C14 ScFe2, -2% biaxial strain in the (10-10) plane by DFT-PBEsol → volume 13.0 Å³ per atom [lab value: unstrained ScFe2 (Fd-3m): volume = 14.53 Å³/atom (diffraction)]
Cs3BrI2 (C2/m), at 1.5 GPa by DFT-PBEsol → volume 39.8 Å³ per atom
CdBi5 (P-62m), at 6 GPa by WC (remark: doubtful) → density of states within about 0.2 eV of the Fermi level 0.546 states/eV per atom
ZrCoP (F-43m) by DFT-PBEsol → bulk modulus 184 GPa
RuCo4Ni2 (Cm) by PET-OMat-S (machine-learned potential) → volume 11.3 Å³ per atom
Fe3NiSb3As5 (Pm) by DFT-PBE → lattice constant a 5.441 Å, lattice constant b 3.113 Å, lattice constant c 12.39 Å, density 7.647 g/cm³, mean distance to the nearest neighbour 2.412 Å, β of the conventional cell 90.77 °
ordered Sn0.5Ge0.5O2 (Cmmm), -0.75% biaxial strain in the (001) plane by DFT-PBEsol → energy relative to the unstrained cell 1.473 meV/atom, mean in-plane stress, positive in tension -2.563 GPa
AlB3N3P (Imm2), at 6 GPa by GW (G0W0@PBE) → theoretical smallest direct gap 2.830 eV